Computed values

Task: estimate the PET-OMAD-S (machine-learned potential) result for Ag2CuSn (space group P21/m).
Answer: bulk modulus 100 GPa

Q: What does PET-MAD-S 1.6 (machine-learned potential) give for Cd4TeSe3 (space group P-43m)?
A: The bulk modulus is 44 GPa.

Task: estimate the GFN1-xTB (tight binding) result for ZrGeSi4N8 (space group Pm) (remark: doubtful: it relaxed to a cell whose proportions differ from the given one's by over 8%).
Answer: bulk modulus 136 GPa

Task: estimate the PET-OMat-S (machine-learned potential) result for Ta2W3Mo2 (space group Fmm2).
Answer: bulk modulus 250 GPa

Task: estimate the PET-OMAD-S (machine-learned potential) result for SnSi2Ge3 (space group Cmc2_1).
Answer: bulk modulus 66 GPa

Task: estimate the MACE-MPA-0 (machine-learned potential) result for Li3Cd (space group Pm-3m).
Answer: bulk modulus 23 GPa

Task: estimate the DFT (PBEsol) result for Ru3NiSi8 (space group Pm-3m).
Answer: bulk modulus 176 GPa

Q: What does MACE-MPA-0+D3(BJ) (machine-learned potential) give for Hf4TeSe6S (space group P3m1)?
A: The bulk modulus is 27 GPa.

Task: estimate the PET-OMat-S (machine-learned potential) result for Pd4Se7S (space group R3).
Answer: bulk modulus 79 GPa

Task: estimate the PET-OMat-S (machine-learned potential) result for HfTiGeSi3 (space group C2).
Answer: bulk modulus 127 GPa

Q: What does PET-OMat-S (machine-learned potential) give for Co8FeSe8 (space group Fm-3m)?
A: The bulk modulus is 95 GPa.

Q: What does DFT (PBE) give for Fe3Ta (space group Fm-3m)?
A: The bulk modulus is 213 GPa.

Q: What does MACE-MPA-0 (machine-learned potential) give for Sn2CdZnO6 (space group R3)?
A: The bulk modulus is 129 GPa.

Q: What does PET-OMat-S (machine-learned potential) give for Al6As4SbP (space group Cm)?
A: The bulk modulus is 65 GPa.

Q: What does DFT-LDA give for Sn3S2Se4 (space group C2/m)?
A: The bulk modulus is 39 GPa.

Task: estimate the r2SCAN meta-GGA result for InAlK2Te4 (space group I-42m).
Answer: bulk modulus 20 GPa

Task: estimate the DFT (PBEsol) result for Si4Sn3Ge (space group Pm-3m).
Answer: bulk modulus 79 GPa

Q: What does SevenNet-l3i5 (machine-learned potential) give for In5Sb4Bi (space group R3m)?
A: The bulk modulus is 39 GPa.

Task: estimate the PET-OMAD-S (machine-learned potential) result for defect chalcopyrite cadmium gallium selenide.
Answer: bulk modulus 35 GPa
Measurements on it find a bulk modulus of 41.5 GPa (experimental value quoted from Grzechnik et al.).

Task: estimate the PET-OMAD-S (machine-learned potential) result for Zn4Mg2S3Te3 (space group Cm).
Answer: bulk modulus 53 GPa

Task: estimate the PET-MAD-S 1.6 (machine-learned potential) result for ScBSe3 (space group I-4m2).
Answer: bulk modulus 79 GPa

Q: What does MACE-MPA-0 (machine-learned potential) give for Ga4P2AsSb (space group P3m1)?
A: The bulk modulus is 65 GPa.

Task: estimate the DFT (PBEsol) result for In3PAsSb (space group Cm).
Answer: bulk modulus 55 GPa

Q: What does DFT (PBEsol) give for PbSnCdCl6 (space group P312)?
A: The bulk modulus is 38 GPa.

Q: What does MACE-MPA-0 (machine-learned potential) give for zinc-blende GaP (space group F-43m)?
A: The bulk modulus is 80 GPa.
In experiments on it, the bulk modulus is 88.8 GPa (single crystal, 300 K, from single-crystal elastic constants).

Task: estimate the DFT (PBE) result for Sn3Si (space group P-4m2).
Answer: bulk modulus 44 GPa

Q: What does PBE+D3(BJ) give for La3YO4I4 (space group I4mm)?
A: The bulk modulus is 33 GPa.

Q: What does rigid-ion Morse (force field) give for SnGeSi2O8 (space group P-1)?
A: The bulk modulus is 274 GPa.

Task: estimate the DFT (PBEsol) result for ScInGa2O6 (space group P-3m1).
Answer: bulk modulus 191 GPa

Task: estimate the PET-MAD-S 1.6 (machine-learned potential) result for V3NbTa2N6 (space group P-6).
Answer: bulk modulus 309 GPa

Q: What does PET-MAD-S 1.6 (machine-learned potential) give for B2 LaMg (space group Pm-3m)?
A: The bulk modulus is 33 GPa.

Q: What does MACE-MPA-0 (machine-learned potential) give for Fe2GeSi (space group Pmn21)?
A: The bulk modulus is 137 GPa.